1. Pt2SnPdSe8 (space group P-1): optPBE-vdW formation energy -0.34 eV/atom
2. Sr2RhGaN (space group P4/mmm): r²SCAN+SOC mean density of states in a window of roughly ±0.2 eV centred on EF 0.592 states/eV per atom
3. cubic Ru7Co (space group Fm-3m): SOGGA (remark: without LO-TO splitting) maximum zone-center phonon frequency (no LO-TO splitting) 229 cm⁻¹
4. chalcopyrite zinc tin phosphide (space group I-42d): PBEsol on HSE06 bands+SOC isotropically averaged electron mobility μe at 300 K 3973 cm2/V·s, mobility of electrons within the basal plane at T = 300 K 4093 cm2/V·s, electron mobility along the c axis at 300 K 3732 cm2/V·s, one-third of the trace of the hole mobility tensor at 300 K 246.8 cm2/V·s, hole mobility perpendicular to the c axis at 300 K 250.3 cm2/V·s, hole mobility along the c axis at 300 K 239.8 cm2/V·s; vs measured: hole mobility = 55 cm²/(V s) (295 K)
5. orthorhombic AuPtMo2 (space group Cmmm): DFT-PBEsol mean density of states in a window of roughly ±0.2 eV centred on EF 0.878 states/eV per atom, ⟨vF⟩ 3.817 10⁵ m/s, Voigt–Reuss–Hill shear modulus 123.5 GPa, Hill Young's modulus EH 321.8 GPa, free-carrier plasma energy averaged over all directions 6.108 eV, ρ × λ (directional average) 7.308 10⁻¹⁶ Ω m²
6. AuCrS2 (space group R-3m): DFT-PBEsol average volume per atom 18.3 Å^3/atom; vs measured: AuCrS2 (R3m): volume = 18.78 Å³/atom (diffraction)
7. rhombohedral Ba2NF (space group R-3m), under biaxial strain of +2.4% in the (0001) plane: optB88-vdW elastic strain energy 7.228 meV atom⁻¹, avg. in-plane stress (+ = tension) 2.179 GPa
8. Rb2LiIrO6 (space group Fm-3m): DFT-r2SCAN average volume per atom 13.8 Å^3/atom